DFT results

cubic zinc thioaluminate (ZnAl2S4) in Fd-3m, no. 227 by PET-OMat-S (machine-learned potential) → average volume per atom 18 A^3/atom [measured: volume = 17.88 Å³/atom (diffraction)]
PbTaGe2 in Pmm2 by AM05 → average volume per atom 25 A^3/atom
cubic barium yttrium tantalate by GGA-PBEsol → average volume per atom 15 A^3/atom
tetragonal Fe4Co3Ni in I4/mmm, no. 139 by GGA-PBE → average volume per atom 12 A^3/atom
ZrSe2 in P-3m1 by PBE+D3(BJ) → average volume per atom 24 A^3/atom
SnGe2O6 in C2, -1.2% biaxial strain in the (001) plane by GGA-PBE → average volume per atom 15 A^3/atom
monoclinic GaAlP2 in P2/m, no. 10 by GFN1-xTB (tight binding) → average volume per atom 23 A^3/atom
Cu2TlInSe4 in I-4 by GGA-PBE → average volume per atom 26 A^3/atom
hexagonal niobium nitride (NbN) in P63mc, no. 186 by GGA-PBEsol → average volume per atom 13 A^3/atom [measured: NbN (Fm-3m): volume = 10.50 Å³/atom (diffraction)]
tetragonal K2ScTa2O8 in P4/mmm, no. 123 by GGA-PBE → average volume per atom 16 A^3/atom
Mg2Br3I in P3m1, at 3 GPa by PBE+D3(BJ) → average volume per atom 25 A^3/atom
tetragonal Sr2HfNbO6 in P4/mmm, no. 123 by GGA-PBE → average volume per atom 14 A^3/atom
tetragonal Al2CoNi in P4/mmm, no. 123 by GGA-PBE → average volume per atom 12 A^3/atom
trigonal Ge2V2O5 in P-3m1, no. 164 by rev-vdW-DF2 → average volume per atom 12 A^3/atom
orthorhombic Zr2RhGa in Pmmm, no. 47 by GGA-PBEsol → average volume per atom 18 A^3/atom
BaHgFeAs2 in F222 by PET-OMat-S (machine-learned potential) → average volume per atom 25 A^3/atom
cubic palladium (Pd) in Fm-3m, no. 225 by GGA-PBEsol → average volume per atom 15 A^3/atom [measured: volume = 14.71 Å³/atom (diffraction)]
rhombohedral W4CoNi in R-3m, no. 166, under 6 GPa pressure by PET-OMat-S (machine-learned potential) → average volume per atom 16 A^3/atom
hexagonal CoPd3 in P63/mmc, no. 194, under 4 GPa pressure by MACE-MPA-0 (machine-learned potential) → average volume per atom 14 A^3/atom
K2BiCPO7 in P21/m, +1.5% uniaxial strain along [100] by PET-MAD-S 1.6 (machine-learned potential) → average volume per atom 17 A^3/atom
beta-MoSi2 in P6222 by GGA-PBE → average volume per atom 14 A^3/atom [measured: MoSi2 (I4/mmm): volume = 13.42 Å³/atom (diffraction)]
tetragonal SrBaRhO4 in I4mm, no. 107 by MACE-MPA-0 (machine-learned potential) → average volume per atom 15 A^3/atom
monoclinic Nb3VC2N2 in Cm, no. 8, -1% [001] uniaxial strain by PET-OMat-S (machine-learned potential) → average volume per atom 11 A^3/atom
Si2CGe in P3m1 by LDA → average volume per atom 15 A^3/atom
monoclinic BaLaBiCl8 in C2, no. 5, -1% [010] uniaxial strain by GGA-PBEsol → average volume per atom 26 A^3/atom
Ti3NbIrCu5 in Amm2, at 8 GPa by MACE-MPA-0 (machine-learned potential) → average volume per atom 14 A^3/atom
tetragonal chromium dihydride (CrH2) in I4/mmm, no. 139 by GGA-PBEsol → average volume per atom 6 A^3/atom
rhombohedral Sc3InAlN5 in R3m, no. 160, +3.6% isotropic strain within the (0001) plane by PET-OMat-S (machine-learned potential) → average volume per atom 12 A^3/atom
tetragonal NbMoRu6 in P4/mmm, no. 123, +3% isotropic strain within the (001) plane by PET-OMat-S (machine-learned potential) → average volume per atom 15 A^3/atom
orthorhombic Ta3NbC4 in Pmmm, no. 47, +0.75% [001] uniaxial strain by GGA-PBE → average volume per atom 11 A^3/atom
alpha-GaPO4 in P3121 by SevenNet-0+D3(BJ) (machine-learned potential) → average volume per atom 13 A^3/atom [measured: volume = 12.60 Å³/atom (173 K, diffraction)]
orthorhombic Ca2CdGe in Fmmm, no. 69, +1% [001] uniaxial strain by revPBE → average volume per atom 27 A^3/atom